Computed values

[LDA] Pt5Te4 (space group P21/c, no. 14): energy of formation = -0.29 eV/atom
[r²SCAN] CrMn2AlB4 (space group Pmmm, no. 47): energy of formation = -0.40 eV/atom
[r²SCAN] scheelite GdAsO4: energy of formation = -2.57 eV/atom
[r2SCAN+rVV10] Mg2HgS3 (space group Cmc21, no. 36): energy of formation = -1.16 eV/atom
[r²SCAN] LiPd2Ag (space group I4/mmm): energy of formation = -0.24 eV/atom
[r²SCAN] Sr12CaAu7 (space group R-3, no. 148): energy of formation = -0.56 eV/atom
[r2SCAN+U+rVV10] Mn7As10O18Br8 (space group P-1, no. 2): energy of formation = -1.43 eV/atom
[r2SCAN+rVV10] KHoTe2 (space group R-3m, no. 166): energy of formation = -1.65 eV/atom
[r²SCAN] gamma-MoTe2, non-spin-polarized: energy of formation = -0.29 eV/atom; vs experiment: MoTe2 (P21/m): formation enthalpy = -84 kJ/mol, or -0.2902 eV/atom (powder, 298.15 K, quoted from O'Hare and Hope)
[r2SCAN+rVV10] Cs3Pt2Hg7 (space group I4/mmm): energy of formation = -0.28 eV/atom
[r2SCAN+U] CdCo7B16O32 (space group C2): energy of formation = -2.27 eV/atom
[r2SCAN+rVV10] CuGeAsSe (space group Pca21, no. 29): energy of formation = -0.17 eV/atom